PBEsol gives GeSi5 (C2/m) (-0.5% uniaxial strain along [001]) a cell length a of 6.683 angstrom, a b of 11.58 angstrom, a lattice parameter c of 6.342 angstrom, a ρ of 2.883 g/cm3, an average nearest-neighbor distance ⟨dNN⟩ of 2.356 angstrom and a shortest Ge–neighbor distance in the first coordination shell of 2.391 angstrom.
PBEsol predicts that Ta2TiC3 (C2/m) (uniaxial strain ε = -4.5% along [100]) has a cell length a of 12.95 angstrom, a b of 3.137 angstrom, a lattice parameter c of 6.245 angstrom, a ρ of 11.92 g/cm3, an average nearest-neighbor distance ⟨dNN⟩ of 2.099 angstrom and a shortest C–neighbor distance in the first coordination shell of 2.069 angstrom.
Tersoff (force field) gives wurtzite SiGe (P63mc) (uniaxial strain ε = +2% along [1-100]) a strain energy per atom of 3.828 meV per atom and a σ (uniaxial, tension positive) of 2.900 GPa.
PET-MAD-S 1.6 (machine-learned potential) predicts that In3NPAs (P3m1) has a shear modulus (VRH average) of 30.60 GPa, a modulus of elasticity (Hill average) of 80.78 GPa, a C11 of 118.6 GPa, a C12 of 51.52 GPa, a C13 of 46.67 GPa and a C33 of 148.6 GPa.
In the lab, MgSiO3 (enstatite, Pbca) shows a band gap of 8.8 eV (300 K, normal-incidence specular reflectance). LDA gives MgSiO3 (R3c) a computed VBM–CBM gap of 5.04 eV.
optB86b-vdW predicts that Mo2S3Te (Pmn21) has a directional harmonic mean hole mass ⟨1/mh*⟩⁻¹ of 0.944 m0.
PBEsol predicts that In4AlSb5 (Imm2) has a cell volume per atom of 33.5 Å³/atom.
PBE+U gives GdAgCu5 (R-3m) a cell volume per atom of 15.6 Å³/atom.
In the lab, Ir (fcc, Fm-3m) shows a bulk modulus of 355 GPa (300 K). PBE gives hcp Ir a bulk modulus B0 of 358 GPa.
Experiment gives Na3SbS4 (P-421c) a volume of 23.39 Å³/atom (diffraction). rSCAN gives Na3SbS4 (I-43m) a cell volume per atom of 23.0 Å³/atom.
PET-OMAD-S+D3(BJ) (machine-learned potential) gives Hf2TiS3Se3 (P3m1) (ε_biax = +2.4% in the (0001) plane, all other strains zero) a strain energy per atom of 10.85 meV per atom and an average in-plane normal stress (+ tensile, − compressive) of 3.385 GPa.
r²SCAN predicts that Ga4P3As (Amm2) (uniaxial strain ε = +2.25% along [100]) has a cell volume per atom of 21.1 Å³/atom.
PBE gives GaAlN2 (P4/mmm) (uniaxial strain ε = -2% along [001]) a total (electronic + ionic) dielectric constant of 36.9.
PBE+U predicts that Sr2NiB2O6 (P21/c) has a cell volume per atom of 12.9 Å³/atom.
LDA predicts that MgGeN2 (P3m1) (remark: doubtful) has a wavenumber of the lowest-lying optical phonon at the Brillouin zone centre (negative if imaginary) of 163.8 cm⁻¹.
r2SCAN+D3(BJ) gives Cd2STe (P3m1) (+1.5% isotropic strain within the (0001) plane) a computed lowest direct bandgap of 0.584 eV.
Measurements on SiC (F-43m) find a shear modulus of 192 GPa (zinc blende (3C, beta), quoted earlier experiment), a Young's modulus of 450 GPa (polycrystal, CVD, average of commercial grades), a C11 of 390 GPa (cubic), a C12 of 146 GPa (β (zincblende)) and a C44 of 256 GPa (cubic). PBEsol gives 3C-SiC (F-43m) a shear modulus (VRH average) of 187.8 GPa, a modulus of elasticity (Hill average) of 439.3 GPa, a C11 of 390.4 GPa, a C12 of 136.9 GPa and a C44 of 244.5 GPa.
PBE+D3 gives In2PAs (P-4m2) a cell volume per atom of 27.5 Å³/atom.
r²SCAN gives Ti3Nb2N5 (Immm) (+1% isotropic strain within the (001) plane) (remark: doubtful) a strain energy per atom of 3.108 meV per atom.
PBEsol predicts that W3MoO12 (Amm2) (uniaxial strain ε = -1% along [100]) has a cell volume per atom of 13.9 Å³/atom.
rev-vdW-DF2 gives FeNbSe4 (P-6m2) (+2.4% isotropic strain within the (0001) plane) a total magnetic moment per atom of 0.26 μ_B/atom.
As measured, VH (phase not stated) has a density of 5.4 g/cm³. r²SCAN predicts that NaCl-type VH has a cell length a of 3.927 angstrom, a ρ of 5.698 g/cm3 and an average nearest-neighbor distance ⟨dNN⟩ of 1.963 angstrom.
MACE-MPA-0 (machine-learned potential) gives ScPb2TaO6 (Pmm2) (ε_biax = +1% in the (001) plane, all other strains zero) a strain energy per atom of 2.677 meV per atom and an average in-plane normal stress (+ tensile, − compressive) of 2.936 GPa.
PBE gives InB6Sb7 (R3m) a cell volume per atom of 20.9 Å³/atom.